DFT results

[DFT-PBEsol] WHfSe2Te2 (P-6m2), ε_[11-20] = +2%, uniaxial: DOS near EF (about ±0.2 eV) = 0.322 states/eV per atom
[DFT-r2SCAN] Mo2Ru2CN3 (P3m1): DOS near EF (about ±0.2 eV) = 0.794 states/eV per atom
[PW91] TaMoN2 (P-3m1): DOS near EF (about ±0.2 eV) = 0.390 states/eV per atom
[DFT-PBEsol] LuAuSn (F-43m), at 2 GPa: DOS near EF (about ±0.2 eV) = 0.066 states/eV per atom
[DFT-PBE] LaYV2O6 (P4/mmm): DOS near EF (about ±0.2 eV) = 0.695 states/eV per atom, near-EF spin polarization = 53.32 %, highest spin moment of any atom = 1.114 μB
[DFT-PBE] RuCoCuAl3 (Amm2): DOS near EF (about ±0.2 eV) = 0.438 states/eV per atom, near-EF spin polarization = -5.43 %, highest spin moment of any atom = 0.445 μB
[RPBE] ZrTa3Si4 (Pmm2): DOS near EF (about ±0.2 eV) = 0.437 states/eV per atom
[DFT-PBEsol] Mo2Rh (Fm-3m): DOS near EF (about ±0.2 eV) = 1.124 states/eV per atom, Fermi-surface average of vF = 3.738 10⁵ m/s
[DFT-r2SCAN] ordered Si0.5Ge0.25Sn0.25 (P3m1), biaxial ε∥ = +2.4%, (11-20) plane: DOS near EF (about ±0.2 eV) = 0.182 states/eV per atom, elastic strain energy = 11.02 meV per atom, mean in-plane normal stress in the tension-positive convention = 3.202 GPa
[DFT-PBEsol] stannite copper manganese tin sulfide: DOS near EF (about ±0.2 eV) = 0.154 states/eV per atom, near-EF spin polarization = 21.24 %, highest spin moment of any atom = 3.893 μB; vs observed: ordered moment 4.28 μB (single crystal, for Mn, 2 K, single-crystal neutron diffraction)
[PW91] TaNb5 (P2/m): DOS near EF (about ±0.2 eV) = 1.485 states/eV per atom
[DFT-PBE] A15 triniobium aluminide: DOS near EF (about ±0.2 eV) = 1.478 states/eV per atom